Simulation summary

DFT (PBEsol) run on AuMgF5 (P-1), neutral Mg vacancy defect (Vac_Mg), pure-element reservoirs, 28-atom supercell (remark: doubtful) finished: ΔEf = 11.83 eV
hybrid DFT (HSE06) run on In7As5Sb2 (I-4m2), neutral In vacancy defect (Vac_In) (site 3 of 4), pure-element reservoirs, 28-atom supercell (remark: doubtful: it includes the strain energy of another functional's geometry) finished: ΔEf = 2.90 eV
hybrid DFT (HSE06) run on Na3Ba3As2Bi (P-62m), (10-10) surface, 14.2 Å film finished: electron affinity = 1.57 eV
PET-MAD-S 1.6 (machine-learned potential) run on (100)-oriented AgYSi surface (Pnma), 14.1-Å-thick slab finished: γ_surf = 1.56 J/m^2
DFT (r2SCAN) run on (110)-oriented Ta3Si surface (I-4), 14.4-Å-thick slab finished: γ_surf = 2.53 J/m^2
DFT (r2SCAN) run on Ba3LaRu2O9 (P63/mmc) finished: cell length a = 5.955 angstrom, c-axis lattice parameter = 14.94 angstrom [experiment: a = 5.951, c = 15.009 Å (6-layer polytype, powder, 1.5 K, neutron Rietveld)]
DFT (r2SCAN) run on L12 TiCo3 (Pm-3m), Sn substituting for Co, 1 in 24 (remark: doubtful: the cells may differ in a second way, such as a distortion that only some of them made, so their differences needn't come from the stated change) finished: average distance from the dopant site to its 12 nearest neighbors = 2.665 angstrom, lattice volume change on a per-atom basis = 2.377 %
r2SCAN+rVV10 run on Al3Ni2Ta (P4/mmm), neutral Al self-interstitial (Al_i), pure-element reservoirs, 24-atom supercell (remark: doubtful: a label or description may not fit the structure that was computed) finished: ΔEf = 5.66 eV
r2SCAN+SOC run on Sr2Cu (Pnma) finished: electronic density of states near the Fermi level (within about 0.4 eV) = 0.819 states/eV per atom
r2SCAN-L run on ordered Sn0.75Si0.25O2 (P3) (remark: doubtful: the cell and its end members may not have kept one structure) finished: mixing energy relative to SiO2 and SnO2 in the P6322 structure = 11.90 meV/atom
hybrid DFT (HSE06) run on Cu2K3RbAs2 (Pm), neutral Rb vacancy defect (Vac_Rb), pure-element reservoirs, 32-atom supercell finished: ΔEf = 1.30 eV
DFT (LDA) run on AlN (P42/mnm), Ga substituting for Al, 1 in 32 (remark: doubtful: it includes the strain energy of another functional's geometry) finished: substitutional energy = 2.05 eV
hybrid DFT (HSE06) run on Mg3Pb4S7 (R-3m), neutral Mg vacancy (site 1 of 2), 42-atom cell, from the pure elements (remark: doubtful: it includes the strain energy of another functional's geometry) finished: ΔEf = 4.43 eV
MACE-MPA-0 (machine-learned potential) run on AgIn4 (I4/mmm), (110) surface, 4.6 Å film finished: γ_surf = 0.45 J/m^2
r2SCAN+D3(BJ)-ATM run on ZnHgCdS3 (Pmm2), Au on the Zn site (Au_Zn) (site 2 of 2), substitution level 1/4 (remark: doubtful) finished: total magnetic moment per cell = 0.111 Bohr magnetons, highest spin magnetic moment among all atomic sites = 0.027 Bohr magnetons
hybrid DFT (HSE06) run on Zn2AuPt5 (Pbam), neutral Au vacancy defect (Vac_Au), supercell of 32 atoms finished: electronic density of states near the Fermi level (within about 0.4 eV) = 0.572 states/eV per atom
DFT (r2SCAN) run on (100)-oriented MoNb3CN2 surface (Immm), 8.7-Å-thick slab finished: γ_surf = 1.72 J/m^2
DFT (PBEsol) run on VCu3O6 (Cmc21), (100) surface, 7.9 Å film finished: magnetic moment = 0.02 μB per atom
MACE-MPA-0 (machine-learned potential) run on NpSi2 (C2/c), Ta on the Np site (Ta_Np), substitution level 1/8 finished: substitutional energy = 1.59 eV
DFT (r2SCAN) run on (11-20)-oriented ordered CdS0.6Te0.4 surface (R3m), 8.6-Å-thick slab finished: γ_surf = 0.28 J/m^2
PBEsol+SOC run on MnMgCs2F6 (P4/mmm) finished: magnetic moment = 0.50 μB per atom
hybrid DFT (HSE06) run on Sn3Pb4S4Se3 (Cm), P on the Se site (P_Se) (site 1 of 3), substitution level 1/9 (remark: doubtful: it includes the strain energy of another functional's geometry) finished: substitutional energy = 1.24 eV
HSE03 run on Sc5Si3 (P63/mcm), Cd on the Sc site (Cd_Sc) (15-fold site), substitution level 1/20 finished: electronic density of states near the Fermi level (within about 0.4 eV) = 0.494 states/eV per atom
hybrid DFT (HSE06) run on Pd8Zr (Immm) finished: computed energy band gap = 0.00 eV
hybrid DFT (HSE06) run on Ni3PtFe3 (I4mm) finished: electronic density of states near the Fermi level (within about 0.2 eV) = 0.313 states/eV per atom, degree of spin polarisation around EF = -31.94 %, highest spin magnetic moment among all atomic sites = 3.397 Bohr magnetons
DFT (PBEsol) run on La2NiGa6 (Fm-3m), (110) surface, 9.4 Å film finished: computed energy band gap = 0.00 eV
DFT (r2SCAN) run on Al2SrAs2 (P63/mmc) finished: volume per atom = 24.8 Å^3/atom
DFT (PBEsol) run on Mo3VGe5Si3 (Pm), Sn on the Ge site (Sn_Ge) (site 1 of 5), substitution level 1/10 finished: substitutional energy = 0.71 eV
hybrid DFT (HSE06) run on Ni6TiSi4 (P-6m2) finished: volume per atom = 11.6 Å^3/atom
DFT (PBEsol) run on (11-20)-oriented B8 AlP surface, 10.7-Å-thick slab finished: electronic density of states near the Fermi level (within about 0.4 eV) = 0.207 states/eV per atom
DFT (r2SCAN) run on PdLuAs (P31m), Au on the Pd site (Au_Pd), substitution level 1/9 finished: cell length a = 6.976 angstrom, c-axis lattice parameter = 3.950 angstrom, average distance from the dopant site to its 4 nearest neighbors = 2.706 angstrom, lattice volume change on a per-atom basis = 0.696 %
hybrid DFT (HSE06) run on Fe2MgO4 (P2/m), Ti on the Fe site (Ti_Fe), substitution level 1/8 finished: computed E_gap (HOMO-LUMO) = 1.580 eV, total magnetic moment per cell = 4 Bohr magnetons, highest spin magnetic moment among all atomic sites = 3.895 Bohr magnetons